Simulation summary

HSE06 predicts that In6Al3GaP10 [Pm] (-4.5% biaxial strain in the (100) plane, other dimensions held) has a calculated smallest direct gap of 1.804 eV, a hole mass (harmonic mean over directions) of 0.285 m_e, an energy relative to the unstrained cell of 59.57 meV/atom and a mean in-plane stress, positive in tension of -9.877 GPa.
HSE06 predicts that monoclinic Sr3MoO6 [P2_1/c] (+2% equibiaxial strain in (100)) has a calculated smallest direct gap of 3.823 eV.
vdW-DF2 predicts that Ca4SnSiO8 [Cmmm] (on the lattice of Ca4SiGeO8) has a calculated smallest direct gap of 4.351 eV.
HSE06 predicts that trigonal La2Y3ScS9 [P3m1] has a calculated smallest direct gap of 2.497 eV.
DD-r2SCANH predicts that COTe [R3m] has a calculated smallest direct gap of 5.711 eV.
HSE06 predicts that monoclinic Pt2SnGeSe2 [P2_1] (-1.5% equibiaxial strain in (001)) has a calculated smallest direct gap of 1.267 eV, an energy relative to the unstrained cell of 8.048 meV/atom and a mean in-plane stress, positive in tension of -4.483 GPa.
r2SCAN+D3(BJ) predicts that orthorhombic CTe2 [Pbcn] (-0.8% equibiaxial strain in (001)) has a calculated smallest direct gap of 0.977 eV.
HSE06 predicts that brannerite-type ZnV2O6 (+1% [001] uniaxial strain) has a calculated smallest direct gap of 3.718 eV and a hole mass (harmonic mean over directions) of 1.228 m_e. In experiments on unstrained ZnV2O6 (C2/m), the smallest direct gap is 2.6 eV (powder, diffuse reflectance).